At the r2SCAN+rVV10 level, CdBeTe2 (cadmium beryllium telluride) (space group P-4m2) shows a V/N of 28.1 A^3/atom.

According to r2SCAN+rVV10, NaScSnBr6 (sodium scandium tin bromide) (space group P-31c) has a V/N of 30.4 A^3/atom.

At the DFT-r2SCAN level, intermetallic Y13In2 (space group P-1) shows a V/N of 31.6 A^3/atom.

At the DFT-r2SCAN level, intermetallic ZrTi5Nb2 (space group Fmm2) shows a V/N of 18.3 A^3/atom.

At the DFT-r2SCAN level, CuTi(PO4)2 (space group P1) shows a V/N of 12.0 A^3/atom.

According to DFT-r2SCAN, intermetallic BaRh2In3 (space group Cmcm) has a V/N of 23.6 A^3/atom.

At the r2SCAN+rVV10 level, Sr2YNpS6 (strontium yttrium neptunium sulfide) (space group P21/c) shows a V/N of 25.5 A^3/atom.

At the DFT-r2SCAN level, NaTcF5 (space group C2/c) shows a V/N of 15.0 A^3/atom.

At the r2SCAN+rVV10 level, GaUCl6 (gallium uranium chloride) (space group C2/m) shows a V/N of 29.7 A^3/atom.

According to r2SCAN+U, CsPb2NpCl8 (space group P-1) has a V/N of 34.4 A^3/atom.

At the DFT-r2SCAN level, Fe3PtO (space group Pm-3m) shows a V/N of 12.2 A^3/atom.

At the DFT-r2SCAN level, Na3Sb(BO3)(PO4) (space group P21/m) shows a V/N of 13.2 A^3/atom.

According to DFT-r2SCAN, intermetallic BaMg5Ag2 (space group Immm) has a V/N of 25.6 A^3/atom.

According to r2SCAN+U, NaMn(CO3)(PO4) (space group P21) has a V/N of 12.8 A^3/atom.

According to DFT-r2SCAN, intermetallic Ni9CuZn2 (space group P4/mmm) has a V/N of 10.9 A^3/atom.

At the DFT-r2SCAN level, intermetallic Ba3MgGa3 (space group P63/mmc) shows a V/N of 33.8 A^3/atom.

According to DFT-r2SCAN, La3SnC (space group P-1) has a V/N of 28.9 A^3/atom.

According to r2SCAN+rVV10, K2NpI6 (potassium neptunium iodide) (space group R-3) has a V/N of 43.6 A^3/atom.

According to DFT-r2SCAN, intermetallic Sr5Zn2Sn5 (space group C2/m) has a V/N of 31.8 A^3/atom.

According to DFT-r2SCAN, Y3NbO7 (yttrium niobium oxide) (space group P-1) has a V/N of 13.3 A^3/atom.

At the r2SCAN+rVV10 level, CsTlGeI4 (space group I4mm) shows a V/N of 43.4 A^3/atom.

According to DFT-r2SCAN, intermetallic MoCr (space group Imma) has a V/N of 14.1 A^3/atom.

At the r2SCAN+rVV10 level, Sm3CBr5 (space group P-1) shows a V/N of 28.9 A^3/atom.

According to DFT-r2SCAN, intermetallic La2GaSn (space group P21/m) has a V/N of 30.3 A^3/atom.

At the r2SCAN+rVV10 level, SrMgCl4 (strontium magnesium chloride) (space group I41/a) shows a V/N of 25.6 A^3/atom.

At the DFT-r2SCAN level, intermetallic LaFe2Ga3 (space group Cmcm) shows a V/N of 17.8 A^3/atom.

At the r2SCAN+rVV10 level, GaSiTe3 (space group C2/m) shows a V/N of 30.8 A^3/atom.

According to DFT-r2SCAN, Ba2NpVO6 (barium neptunium vanadium oxide) (space group Fm-3m) has a V/N of 14.5 A^3/atom.

According to DFT-r2SCAN, HfTiPdAg (space group P4mm) has a V/N of 17.5 A^3/atom.

At the DFT-r2SCAN level, Rb3KCd2H8 (space group P-3m1) shows a V/N of 20.7 A^3/atom.

Experiment gives PtGe2 (Pnnm) a volume of 17.39 Å³/atom (diffraction). At the DFT-r2SCAN level, PtGe2 (space group Cmce) shows a V/N of 17.5 A^3/atom.

At the r2SCAN+rVV10 level, La2Al2Se (space group R-3m) shows a V/N of 26.7 A^3/atom.